DFT results

With EAM (force field), we obtain for NiAg in P63/mmc, #194 (remark: without LO-TO splitting) a highest-frequency Γ mode without LO–TO splitting of 225 cm⁻¹. With PET-OMat-S (machine-learned potential), we obtain for cubic perovskite SrNbO3 in Pm-3m (at 5 GPa) (remark: without LO-TO splitting) a highest-frequency Γ mode without LO–TO splitting of 633 cm⁻¹. With PET-OMat-S (machine-learned potential), we obtain for In3Ga2Al2P7 in R3m, #160 (remark: without LO-TO splitting) a highest-frequency Γ mode without LO–TO splitting of 439 cm⁻¹. With r2SCAN+D3(BJ)-ATM, we obtain for δ-GaSe (-1.2% biaxial strain in the (0001) plane) (remark: without LO-TO splitting) a highest-frequency Γ mode without LO–TO splitting of 314 cm⁻¹. As measured, unstrained GaSe (ε, P-6m2) has a highest zone-centre phonon of 307.8 cm⁻¹ (single crystal, 298 K, A1', highest Raman-active mode, Raman scattering). Calculations on β-SiC (-3% biaxial strain in the (001) plane) with MACE-MPA-0+D3(BJ) (machine-learned potential) (remark: without LO-TO splitting) yield a highest-frequency Γ mode without LO–TO splitting of 792 cm⁻¹. Experimentally, unstrained SiC (3C (zinc blende), F-43m) has a highest zone-centre phonon of 797.5 cm⁻¹ (292 K, FTIR reflectance). With GFN1-xTB (tight binding), we obtain for Ga2AlPAs2 in Pm, #6 (remark: without LO-TO splitting) a highest-frequency Γ mode without LO–TO splitting of 365 cm⁻¹. With EAM (force field), we obtain for TiCu in P4/nmm, #129 (-3% biaxial strain in the (001) plane) (remark: without LO-TO splitting) a highest-frequency Γ mode without LO–TO splitting of 279 cm⁻¹. With rigid-ion Morse (force field), we obtain for cubic SrTiO3 in Pm-3m, #221 (at 8 GPa) (remark: without LO-TO splitting) a highest-frequency Γ mode without LO–TO splitting of 736 cm⁻¹. In experiments on SrTiO3 (cubic perovskite, Pm-3m) at ambient pressure, the highest zone-centre phonon is 546 cm⁻¹ (earlier experimental reports). With PET-MAD-S 1.6 (machine-learned potential), we obtain for orthorhombic CsAlH4 (remark: without LO-TO splitting) a highest-frequency Γ mode without LO–TO splitting of 1804 cm⁻¹. With PET-OMAD-S (machine-learned potential), we obtain for InScNP in P3m1 (remark: without LO-TO splitting) a highest-frequency Γ mode without LO–TO splitting of 466 cm⁻¹. With revPBE, we obtain for half-Heusler ZrNiSn in F-43m, #216 (remark: without LO-TO splitting) a highest-frequency Γ mode without LO–TO splitting of 218 cm⁻¹. Calculations on GeSi3 in P-6m2 (+1.5% biaxial strain in the (11-20) plane) with optB88-vdW (remark: without LO-TO splitting) yield a highest-frequency Γ mode without LO–TO splitting of 473 cm⁻¹. In experiments on Si0.75Ge0.25 (diamond-type random alloy, Fd-3m), the highest zone-centre phonon is 502 cm⁻¹ (film, 300 K, Raman scattering). Calculations on IrAgNiAl9 in P4mm with MACE-MPA-0 (machine-learned potential) (remark: without LO-TO splitting) yield a highest-frequency Γ mode without LO–TO splitting of 338 cm⁻¹. Calculations on Cd2PI in R3m, #160 (-0.5% biaxial strain in the (0001) plane) with PBE+D3(BJ) (remark: without LO-TO splitting) yield a highest-frequency Γ mode without LO–TO splitting of 297 cm⁻¹. Calculations on a two-dimensional crystal of ordered SnS0.5Se0.5 with PET-OMAD-S (machine-learned potential) (remark: without LO-TO splitting) yield a highest-frequency Γ mode without LO–TO splitting of 265 cm⁻¹. With GGA-PBEsol, we obtain for CaGaGeH in P3m1, #156 (remark: without LO-TO splitting) a highest-frequency Γ mode without LO–TO splitting of 1187 cm⁻¹.